First-principles data

[DFT (r2SCAN)] rock-salt SnSe (Fm-3m): cell volume per atom = 27 Å3/atom [experiment: volume 27.27 Å³/atom (diffraction)]
[PBE+D3] In (Im-3m, cubic), (110) facet, 13.5 Å slab (remark: doubtful: it includes the strain energy of another functional's geometry): E_surf = 0.5 J/m2 [experiment: In (phase not stated): mean surface energy 0.674 J/m² (high temperature, printed temperature unit doubtful)]
[AM05] Al2AsBi (P3m1, trigonal), (11-20) facet, 8.6 Å slab: conduction band minimum below the vacuum level = 3.4 eV
[r2SCAN+rVV10] Zn4Se2TeS (I-42m, tetragonal), (100) facet, 14.2 Å slab: E_surf = 1.0 J/m2
[PBE+D3(BJ)] WMoSe3Te (P3m1), neutral Te-on-Mo antisite, 24-atom cell, from the pure elements: formation energy = 4.9 eV
[GFN1-xTB (tight binding)] SnSi4C5 (R3m, rhombohedral), neutral Sn antisite on the Si site (Sn(Si)) (site 3 of 4), 30-atom supercell: calculated largest energy gap near the Fermi level = 1.726 eV, calculated energy separation between the highest filled and lowest empty states = 1.726 eV
[PBE+D3(BJ)] HfTe2 (P-3m1), under -2% of biaxial strain in the (0001) plane: density of states N(E) averaged over approximately EF ± 0.4 eV = 0.307 states/eV per atom
[WC] CSi7 (P3m1), (11-20) surface, 5.4 Å film: calculated band gap Eg = 0.0 eV
[PET-OMat-S (machine-learned potential)] InGaAlN3 (Cm, monoclinic), neutral Ga monovacancy (V(Ga)) (site 2 of 2), 36-atom supercell, elemental reference states: formation energy = 7.2 eV
[DFT (PBEsol)] Al, slab model of the (0001) surface, ca. 7 Å thick, outermost aluminum exchanged for indium (remark: doubtful): work function Φ = 4.0 eV
[revPBE+D3(BJ)] beta-TeO2, nanosheet, 1-layer: conduction band minimum below the vacuum level = 3.3 eV
[DFT (PBEsol)] α-MoB2 (P6/mmm), (11-20) surface, 10.6 Å film: E_surf = 2.5 J/m2
[DFT (r2SCAN)] LaB6 (Pm-3m, cubic), La-site Ca (Ca(La)), sublattice concentration 1/4: density of states N(E) averaged over approximately EF ± 0.4 eV = 0.115 states/eV per atom
[r2SCAN+D3(BJ)] tetragonal BiOBr, nanosheet, 1-layer: cleavage energy = 0.3 J/m2
[DFT (PBEsol)] Y2ScInN4 (P2/m, monoclinic), Y-site Zr (Zr(Y)) (site 1 of 2), sublattice concentration 1/8 (remark: doubtful): energy of substitution = -0.1 eV
[WC] Li5AgCl6 (P-3m1, trigonal), Cl-site Se (Se(Cl)) (site 2 of 3), sublattice concentration 1/24: total magnetization of the cell = 1 μB, largest single-site spin moment (m_max) = 0.294 μB